* Mg$_2$Pd$_3$Pt [Cmmm, No. 65]: HSE06 calculated band gap 0.00 eV
* N$_2$Se$_2$Sr$_5$ [C2/m, No. 12]: r2SCAN formation energy -1.37 eV atom⁻¹
* CN$_2$Nb$_3$ [P-62m, No. 189], (10-10)-oriented surface, 17.8-Å-thick slab: r2SCAN average DOS within approximately ±0.2 eV of the Fermi level 0.462 states/eV per atom
* Mo$_3$Si$_3$Ti$_2$ [C2/c, No. 15], $\mathrm{Mn_{Ti}}$, 1-in-8 replacement: r²SCAN+rVV10 (remark: doubtful: it includes the strain energy of another functional's geometry) substitution energy 1.15 eV
* chalcopyrite MgSb$_2$Sn, $\mathrm{Cu_{Mg}}$, 1-in-10 replacement: MACE-MPA-0 (machine-learned potential) substitution energy 0.90 eV
* CaRh$_2$ [Fd-3m, No. 227], $\mathrm{Mg_{Ca}}$, 1-in-8 replacement: r2SCAN average DOS within approximately ±0.4 eV of the Fermi level 0.860 states/eV per atom
* anti-bixbyite Mg$_3$N$_2$, $\mathrm{Ge_{Mg}}$, 1-in-24 replacement: MS2 calculated widest DOS gap near the Fermi level E$_F$ 0.864 eV, calculated gap between the highest occupied and lowest unoccupied levels 0.469 eV [lab value: undoped Mg3N2 (Ia-3): band gap 2.8 eV]
* 1T-S$_2$Ta, $\mathrm{O_{S}}$, 12.5% O doping: HSE06+D3(BJ) average DOS within approximately ±0.4 eV of the Fermi level 0.328 states/eV per atom
* Mo$_2$PtTi$_3$ [P4/mmm, No. 123], (110)-oriented surface, 6.7-Å-thick slab: EAM (force field) surface energy γ 1.74 J m-2
* F$_6$MgMnRb$_2$ [P4/mmm, No. 123], $\mathrm{Ag_{Mg}}$, 1-in-4 replacement: PBEsol (remark: not the ground state) substitution energy 5.88 eV
* B$_2$W [R-3m, No. 166], $\mathrm{V_{B}}^{×}$, supercell of 36 atoms: PBEsol average DOS within approximately ±0.4 eV of the Fermi level 0.229 states/eV per atom
* AgAlSeTe [I2$_1$2$_1$2$_1$, No. 24]: r2SCAN v$_t$ (polycrystal) 1.823 km s⁻¹, θ$_D$^el 202.3 K
* PdSe6Br2 [P-1], Te substituting for Br, 1 in 6: r²SCAN+D3(BJ)-ATM total spin moment per cell 1 μB, largest local magnetic moment (spin contribution) 0.275 μB
* Zr6Al2P [P-62m], neutral Zr interstitial, 27-atom cell, from the pure elements: PBEsol defect formation enthalpy ΔH$_f$ 2.25 eV
* CoLa$_8$Rh$_5$ [I-4, No. 82], $\mathrm{Pd_{Rh}}$ (site 1 of 2), 1-in-10 replacement: optB88-vdW (remark: doubtful: it includes the strain energy of another functional's geometry) substitution energy -0.28 eV
* NbTa$_5$W$_6$ [Immm, No. 71], (001)-oriented surface, 6.8-Å-thick slab: r2SCAN mean nearest-neighbour (NN) spacing 2.761 Å, geometric slab thickness excluding atomic radii 4.525 Å, shortest interatomic distance 2.751 Å